Simulation summary

With revPBE, we obtain for NiCo$_2$FeB$_4$ in Pm (-4.5% equibiaxial strain in (100), other strain components zero) a near-Fermi-level density of states (DOS, window half-width ≈ 0.2 eV) of 0.255 states/eV per atom, a spin polarization ratio near the Fermi energy of -24.49 % and a highest spin moment of any atom of 0.251 Bohr magnetons.
With GGA-PBEsol, we obtain for PtRu2Ni in P-6m2 a near-Fermi-level density of states (DOS, window half-width ≈ 0.2 eV) of 1.255 states/eV per atom and a ⟨v$_F$⟩ of 3.115 10⁵ m/s.
Calculations on Sn$_2$FeLa in Cmcm with GGA-PBE yield a magnetization M of 0.0 Bohr magnetons per atom.
Calculations on cubic BaSnO3 in Pm-3m with GGA-PBE yield a calculated smallest direct gap of 1.316 eV. Experimentally, BaSnO3 (Pm-3m) has a smallest direct gap of 3.1 eV (cubic perovskite, single crystal, optical transmission).
With LAK, we obtain for cubic Ag$_2$O in Pn-3m ((001) biaxial strain, ε = -1.6%) a calculated smallest direct gap of 0.317 eV. Experimentally, unstrained Ag2O (Pn-3m) has a band gap of 1.2 eV.
Calculations on PtPd3Ni2Si3 in Amm2 (+3% uniaxial strain along [100]) with LDA (VWN) yield a near-Fermi-level density of states (DOS, window half-width ≈ 0.2 eV) of 0.233 states/eV per atom.
Calculations on NiSi in Pmmn ((001) biaxial strain, ε = +1.5%) with GGA-PBEsol yield a near-Fermi-level density of states (DOS, window half-width ≈ 0.2 eV) of 0.297 states/eV per atom and a ⟨v$_F$⟩ of 5.661 10⁵ m/s.
With DFT-LDA, we obtain for Ga3AlP4 in Amm2 (at 3 GPa) (remark: doubtful) a m$_e$* of 0.42 m_e.
With PET-OMAD-S (machine-learned potential), we obtain for Zr2TiGeO8 in Cm (+1% biaxial strain in the (100) plane) a volume per atom of 13 Å³/atom.
With GGA-PBE, we obtain for SiSI$_2$ in C2/m (-1.5% uniaxial deformation along [010]) a calculated electronic band gap of 0.0 eV.
Calculations on SnSi3C4 in Amm2 (+4.5% uniaxial strain along [001], other dimensions held) with GGA-PBE yield a calculated smallest direct gap of 1.446 eV.
With r²SCAN, we obtain for AgLiBaGeSe$_4$ in I-4 (+2% uniaxial deformation along [001]) (remark: doubtful) an ε$_∞$ (isotropic average) of 5.906 and a static refractive index n(0) averaged over directions of 2.430.
Calculations on SnGeSi$_2$O$_8$ in Imm2 (+1.5% uniaxial deformation along [010]) with r²SCAN yield a hole conductivity effective mass (directional harmonic mean) of 1.398 m_e, an E(ε) − E(0) of 2.570 meV atom⁻¹ and a longitudinal stress in uniaxial tension (+) or compression (−) of 6.343 GPa.
Calculations on Nb$_2$TaVN$_4$ in P3m1 (ordered, space group P3m1, 14% unlike pairs) with GGA-PBEsol yield a near-Fermi-level density of states (DOS, window half-width ≈ 0.4 eV) of 0.179 states/eV per atom and an energy measured from that of the P3m1 ordering with an unlike-pair fraction of 9% of 0.389 meV atom⁻¹.
Calculations on Cu$_2$FeWSb$_2$ in P4mm (+3% uniaxial deformation along [110]) with GGA-PBE (remark: doubtful: the average over energy may be far from the value at the Fermi level itself, and can even change the other way) yield a near-Fermi-level density of states (DOS, window half-width ≈ 0.4 eV) of 0.702 states/eV per atom.
Calculations on HfCdNSb in P3m1 with HSEsol yield a calculated electronic band gap of 0.6 eV.
Calculations on YAlO$_3$ in P3m1 (+2% equibiaxial strain in (0001), other strain components zero) with GGA-PBEsol yield a mean nearest-neighbor separation of 1.975 Å, a minimum first-shell distance around Al of 1.773 Å and a distance from aluminum to the furthest atom in its first coordination sphere of 1.965 Å.
With GGA-PBE, we obtain for Ag$_2$AuPd in Pmm2 ((001) biaxial strain, ε = -3%) a calculated electronic band gap of 0.0 eV.
Calculations on CrTa$_4$C$_5$ in R-3m with DFT-LDA yield a calculated electronic band gap of 0.0 eV.
Calculations on InAl2GaP3Sb in P1 with GGA-PBEsol yield a formation energy per atom of -0.3 eV per atom.
With PBE+D3, we obtain for LiHS in Ama2 (applied [001]–[010] shear of +6.75%) an E(ε) − E(0) of 5.787 meV atom⁻¹ and a shear stress component of 1.800 GPa.
With HSE06@PBE, we obtain for Ga$_2$TeSe in P-3m1 a calculated electronic band gap of 0.9 eV. In experiments on GaTe0.5Se0.5 (alloy, monoclinic, C2/m), the band gap is 1.8 eV (nanostructure, photoluminescence).
Calculations on GaBAs$_2$ in P-4m2 (at 4 GPa) with GGA-PBE yield a hole conductivity effective mass (directional harmonic mean) of 0.163 m_e.
Calculations on AlGa2N3 in P3m1 with MACE-MPA-0 (machine-learned potential) (remark: doubtful: it includes the strain energy of another functional's geometry) yield a formation energy per atom of -0.6 eV per atom.